RbNa₂BaH₅ in No. 123 was studied in r2SCAN meta-GGA, where its V/N equals 19 Å3/atom.
Within rev-vdW-DF2, Pb₃TiO₆ in No. 146 is found to have a V/N of 14 Å3/atom.
Experiment gives TlI (Pm-3m) a volume of 36.99 Å³/atom (diffraction). TlI in I4/mmm was studied in r2SCAN+rVV10, where its V/N equals 69 Å3/atom.
When EuAl2Ge2 (P-3m1) is measured, the volume is 22.51 Å³/atom (293 K, diffraction). EuAl₂Ge₂ in No. 164 was studied in r2SCAN meta-GGA, where its V/N equals 22 Å3/atom.
Experimentally, Mg2Cu (Fddd) has a volume of 18.22 Å³/atom (diffraction). Within r2SCAN meta-GGA, Mg2Cu in Fddd is found to have a V/N of 18 Å3/atom.
Within r2SCAN meta-GGA, Ba₂Pt₂SiP in No. 4 is found to have a V/N of 24 Å3/atom.
RbCoS₂ in No. 15 was studied in r2SCAN+rVV10, where its V/N equals 25 Å3/atom.
Within r2SCAN meta-GGA, Rh2Te in Cmcm is found to have a V/N of 21 Å3/atom.